First-principles data

A (100)-oriented surface of ordered GeTe$_{0.25}$Se$_{0.75}$ [Pmn2$_{1}$, no. 31] (Ge$_{2}$TeSe termination above Ge$_{2}$Se$_{2}$, from the bulk band edges) was studied in HSE, where its electron affinity equals 3.8 eV. A (11$\bar{2}$0)-oriented surface of CaSc$_{2}$TiO$_{6}$ [R3, no. 146] (O termination above O and O, from the bulk band edges) was studied in HSE, where its electron affinity equals 2.4 eV. Within r²SCAN, a (10$\bar{1}$2)-oriented surface of SrTa$_{4}$O$_{11}$ [P6$_{3}$22, no. 182] (O termination above Ta$_{2}$O, O and 5 O, from the bulk band edges) is found to have an electron affinity of 3.1 eV. A (11$\bar{1}$)-oriented surface of Ba$_{3}$Ca$_{2}$Si$_{2}$N$_{6}$ [C2/c, no. 15] (half a plane of Ca termination above N, from the bulk band edges) was studied in r²SCAN, where its electron affinity equals -0.1 eV. A (0001)-oriented surface of BaPb$_{2}$(CO$_{3}$)$_{2}$F$_{2}$ [R$\bar{3}$m, no. 166] (Pb termination above CO$_{3}$, from the bulk band edges) was studied in r2SCAN+rVV10, where its electron affinity equals 0.8 eV. A (11$\bar{2}$0)-oriented surface of CuCrO$_{2}$ (cuprous chromite) [P6$_{3}$/mmc, no. 194] (CuCrO$_{2}$ termination above CuCrO$_{2}$, from the bulk band edges) was studied in HSE, where its electron affinity equals 2.0 eV. Within HSE, a (11$\bar{1}$)-oriented surface of VSbO$_{5}$ [C2/c, no. 15] (half a plane of Sb termination above O, from the bulk band edges) is found to have an electron affinity of 4.6 eV. The (0001) surface of MgB9N [R-3m] (ending in Mg over 3 B, from the bulk band edges) was studied in HSE, where its electron affinity equals 3.2 eV. A (100)-oriented surface of LaMoO$_{4}$ [Cmcm, no. 63] (LaMoO$_{4}$ termination above LaMoO$_{4}$, from the bulk band edges) was studied in r2SCAN+U, where its electron affinity equals 3.4 eV. Within r2SCAN+rVV10, a (10$\bar{1}$)-oriented surface of ZrSe$_{3}$ (zirconium triselenide) [P2$_{1}$/m, no. 11] (Se termination above 2 Se, from the bulk band edges) is found to have an electron affinity of 4.7 eV. Within r2SCAN+rVV10, a (001)-oriented surface of KNdGeS$_{4}$ [P2$_{1}$, no. 4] (K termination above S, from the bulk band edges) (remark: 4f levels left out) is found to have an electron affinity of 1.8 eV. Within r²SCAN, the (0001) surface of BaZrV2O8 [P-3m1] (ending in half a plane of Ba over O, from the bulk band edges) is found to have an electron affinity of 2.5 eV. A (001)-oriented surface of alpha-germanium selenide (Ge termination above Se, from the bulk band edges) was studied in r2SCAN+rVV10, where its electron affinity equals 3.7 eV. Experiment gives GeSe (Pnma) an electron affinity of 4.27 eV (ionisation energy less the band gap). Within HSE, a (110)-oriented surface of C$_{13}$H$_{9}$MnNO$_{5}$ [Imma, no. 74] (3 H (out of C$_{2}$H$_{3}$) termination above O, 2 C (out of 3 C), CONH, H, 3 C, C$_{2}$H$_{2}$ (out of C$_{2}$H$_{3}$) and C, from the bulk band edges) is found to have an electron affinity of 2.9 eV. Within r²SCAN, a (100)-oriented surface of wurtz-stannite AgCd$_{2}$GaS$_{4}$ (S termination above 2 Cd, from the bulk band edges) is found to have an electron affinity of 4.5 eV. Within r²SCAN, a (010)-oriented surface of ZnAlON [Pmc2$_{1}$, no. 26] (O termination above Al, from the bulk band edges) is found to have an electron affinity of 3.2 eV. A (11$\bar{2}$0)-oriented surface of Sc$_{7}$CBr$_{12}$ [R3, no. 146] (Br termination above Br and Br, from the bulk band edges) was studied in r2SCAN+rVV10, where its electron affinity equals 4.0 eV. A (110)-oriented surface of HfSnO$_{4}$ [Cmmm, no. 65] (O termination above Hf, from the bulk band edges) was studied in HSE, where its electron affinity equals 4.8 eV. The (10-1) surface of Cs6GaSb3 [P21/m] (ending in Cs over 2 Cs, Sb, Cs and 2 Sb, from the bulk band edges) was studied in HSE, where its electron affinity equals 0.8 eV. A (11$\bar{2}$0)-oriented surface of Co$_{2}$Sn$_{3}$Te$_{3}$ [R$\bar{3}$, no. 148] (half a plane of Te termination above 2 Sn, from the bulk band edges) was studied in r²SCAN, where its electron affinity equals 4.1 eV. A (10$\bar{1}$3)-oriented surface of InGeSe$_{3}$ [P$\bar{3}$1m, no. 162] (Se termination above Se, Ge (out of GeSe), Se (out of GeSe), In, Se and Se, from the bulk band edges) was studied in r2SCAN+rVV10, where its electron affinity equals 5.0 eV. The (001) surface of BaTm2S4 [Pnma] (ending in S over BaS, from the bulk band edges) was studied in r2SCAN+rVV10 (remark: 4f levels left out), where its electron affinity equals 3.7 eV. The (112) surface of AgIn2SbTe2 [I-4m2] (ending in InTe over AgSb, from the bulk band edges) was studied in r2SCAN+rVV10, where its electron affinity equals 4.8 eV. Within HSE, the (10-11) surface of Ba3OS2 [P-3m1] (ending in half a plane of O over Ba, from the bulk band edges) is found to have an electron affinity of 1.6 eV. Within r²SCAN, the (110) surface of Ba8ZrTi7O24 [I4mm] (ending in half a plane of O over Ba4ZrTi3O4, from the bulk band edges) is found to have an electron affinity of 4.0 eV. Within r²SCAN, a (010)-oriented surface of YBiO$_{4}$ [P2/c, no. 13] (2 O termination above Y, from the bulk band edges) is found to have an electron affinity of 6.7 eV. The (100) surface of cubic SrTiO3 [Pm-3m] (ending in TiO2 over SrO, from the bulk band edges) was studied in HSE, where its electron affinity equals 3.8 eV. When SrTiO3 (Pm-3m) is measured, the electron affinity is 3.9 eV. Within r²SCAN, a (100)-oriented surface of Ca$_{3}$AlN$_{3}$ [P2$_{1}$/c, no. 14] (Ca termination above Ca and N, from the bulk band edges) is found to have an electron affinity of -0.7 eV. A (011)-oriented surface of Cu$_{4}$P$_{3}$Se$_{4}$ [P$\bar{1}$, no. 2] (Se termination above Cu, from the bulk band edges) was studied in HSE, where its electron affinity equals 3.7 eV. Within r2SCAN+rVV10, a (001)-oriented surface of ReO$_{2}$F$_{3}$ (rhenium dioxide trifluoride) [P2$_{1}$/c, no. 14] (O termination above O and F, from the bulk band edges) is found to have an electron affinity of 5.3 eV. Within HSE, a (0001)-oriented surface of tetradymite-type Bi$_{2}$Te$_{2}$Se [R$\bar{3}$m, no. 166] (Te termination above Bi, from the bulk band edges) is found to have an electron affinity of 4.6 eV. Within HSE, a (111)-oriented surface of ZrRhBi [F$\bar{4}$3m, no. 216] (Zr termination above Rh, from the bulk band edges) is found to have an electron affinity of 2.5 eV.